DFT results

FeTa2Te6 (space group C2/m) was studied in r2SCAN+rVV10, where its average volume per atom equals 27.0 Å^3/atom.
Within r2SCAN, Be4CoPd3 (space group #229) (spin polarization neglected) is found to have an average volume per atom of 10.5 Å^3/atom.
Within r2SCAN+rVV10, Cu2Fe2S5W (space group #2) is found to have an average volume per atom of 17.4 Å^3/atom.
Within r2SCAN+U, NiO6Sc3 (space group #1) is found to have an average volume per atom of 11.3 Å^3/atom.
Within r2SCAN+rVV10, CCu2Se3 (space group #1) is found to have an average volume per atom of 19.0 Å^3/atom.
Within r2SCAN+rVV10, In2SnS5 (space group P-1) is found to have an average volume per atom of 23.2 Å^3/atom.
Within r2SCAN+U, FeKO2 (space group #9) is found to have an average volume per atom of 15.8 Å^3/atom. As measured, FeKO2 (Pbca) has a volume of 15.55 Å³/atom (diffraction).
Fe2Si3Y3 (space group #63) was studied in r2SCAN, where its average volume per atom equals 18.9 Å^3/atom.
Within r2SCAN, Cu3SiO5 (space group P21/m) is found to have an average volume per atom of 11.1 Å^3/atom.
Within r2SCAN, SrAlSbO4 (space group P4/nmm) is found to have an average volume per atom of 14.4 Å^3/atom.
Ag5Al (space group Cmmm) (no spin) was studied in r2SCAN, where its average volume per atom equals 16.9 Å^3/atom.
Within r2SCAN, La2Mg3N4 (space group #12) is found to have an average volume per atom of 15.9 Å^3/atom.